Co6AgCu [C2/m] by PBEsol => ΔH_f 0.25 eV per atom
Re3SSe5 [Cm] by rev-vdW-DF2 => mean density of states in a window of roughly ±0.2 eV centred on E_F 0.477 states/eV per atom
BaInCuS3 [Cmcm] by PET-OMAD-S (machine-learned potential) => bulk modulus B_0 56 GPa
C8H7NO2 [P21], external pressure of 0.5 GPa by PET-MAD-S 1.6+D3(BJ) (machine-learned potential) => lowest zone-center optical phonon frequency (negative if imaginary) 49.73 cm⁻¹
ordered Mg0.5Cd0.5Zn2Rh4Ge [I4/mmm] by r2SCAN => a 6.024 angstrom, c-axis lattice parameter 12.23 angstrom, density ρ 10.23 g/cm3, mean distance to the closest neighbouring atom 2.589 angstrom
CO2 [R-3c], external pressure of 3 GPa by PET-OMAD-S+D3(BJ) (machine-learned potential) => lowest zone-center optical phonon frequency (negative if imaginary) 40.05 cm⁻¹
PbZn7O8 [P3m1], +4.5% equibiaxial strain in (0001) by r2SCAN => cell volume per atom 13.4 Å³ per atom
CaBSbO5 [P3121] by LAK (remark: doubtful: it includes the strain energy of another functional's geometry) => ΔH_f -2.31 eV per atom
HfPd9Ga2 [P4/mmm] by PET-MAD-S 1.6 (machine-learned potential) => lowest zone-center optical phonon frequency (negative if imaginary) 59.83 cm⁻¹
C2N2Te [Cmce] by optPBE-vdW => calculated bandgap 2.96 eV
CsNbCl3 [P63/mmc] by LDA (remark: doubtful: the k-mesh, or the interpolation on it, may be too coarse) => mean density of states in a window of roughly ±0.2 eV centred on E_F 0.097 states/eV per atom
PdS6Br2 [P-1], [001] axis strained uniaxially by -1% by r2SCAN+rVV10 => energy difference ΔE with respect to the unstrained lattice 0.162 meV atom⁻¹, uniaxial stress σ (positive in tension) -0.198 GPa
Hg2Zn5S7 [I-4m2] by HSE06 => calculated bandgap 1.74 eV
NiAs-type PtSn by HSE06 => ΔH_f -0.71 eV per atom [experiment: formation enthalpy -117 kJ/mol (give or take 0.022, at 298 K, by direct calorimetry)]
CoNi5 [P2/m] by PBEsol => minimum first-shell distance around Co 2.434 angstrom, first-shell Co bond distance (max.) 2.449 angstrom
Pb3SnTe4 [Cmmm] by r2SCAN => cell volume per atom 34.3 Å³ per atom
Ru2Ga2Ge [P-3m1] by MACE-MPA-0 (machine-learned potential) => lowest zone-center optical phonon frequency (negative if imaginary) 96.80 cm⁻¹
C12H16CdN2S8 [C2/m], -0.8% equibiaxial strain in (010) by r2SCAN+D3(BJ) => calculated bandgap 1.58 eV
UCuSn [P63/mmc], +3% equibiaxial strain in (0001) by PBEsol => calculated bandgap 0.00 eV [experiment: unstrained UCuSn (CaIn2 type, P63/mmc): band gap 0 eV (a metal, no gap)]
ordered Cu2Sn0.5Ge0.5Te3 [Cm], [010] axis strained uniaxially by -1% by PBEsol => cell volume per atom 27.0 Å³ per atom
Cd4Co [Ibam] by PBEsol (remark: doubtful) => magnetic moment 0.21 μB/atom
SnZnS2 [P-3m1] by WC => cell volume per atom 19.7 Å³ per atom
Mo2WSe6 [C2/m] by LDA => mean density of states in a window of roughly ±0.2 eV centred on E_F 0.558 states/eV per atom
SrHOF [P63mc] by mBJ (remark: doubtful) => hole effective mass (harmonic mean over directions) 7.806 m_0